Simulation summary

formula	space group	theory	remark	computed band gap [eV]	experiment
K2RuO4	Pnma	r2SCAN	-	1.34	-
hexagonal GaI$_{3}$O$_{9}$	P6$_{3}$	DD-r2SCANH with spin-orbit coupling	-	5.97	band gap = 3.94 eV (powder, optical measurement)
hexagonal Gd$_{2}$O$_{3}$	P$\bar{3}$m1	HSE06	-	5.56	Gd2O3 (cubic, Ia-3): band gap = 5.4 eV
trigonal BeLiRbF$_{4}$	P31c	HSE06	-	9.16	-
hexagonal Ru$_{5}$Sm	P6/mmm	PBE	4f levels left out	0.00	-
orthorhombic CuLi$_{5}$As$_{2}$	Pmmn	HSE06	-	0.36	-
Ca2AlSbO6	R3	r2SCAN	-	4.49	-
hexagonal OsNa$_{2}$O$_{4}$	P$\bar{6}$2m	r2SCAN	-	0.52	-
rhombohedral In$_{3}$SbSe$_{3}$	R3m	HSE06	-	0.50	-
cubic LuNaCs$_{2}$F$_{6}$	Fm$\bar{3}$m	HSE06	-	8.85	-
tetragonal Al$_{2}$HgSe$_{4}$	I$\bar{4}$2m	HSEsol	-	2.26	-
CaMgTe2	P4/nmm	HSE06	-	1.41	-
Ag2Hg3I8	P-42m	HSE06	-	2.29	-
monoclinic ScLiSi$_{2}$O$_{6}$	C2/c	DD-r2SCANH	-	9.20	-
monoclinic CdSeO$_{4}$·H$_{2}$O	P2$_{1}$/c	an optimally tuned hybrid with spin-orbit coupling	-	6.12	-
CoF3	R-3c	r2SCAN	-	1.07	-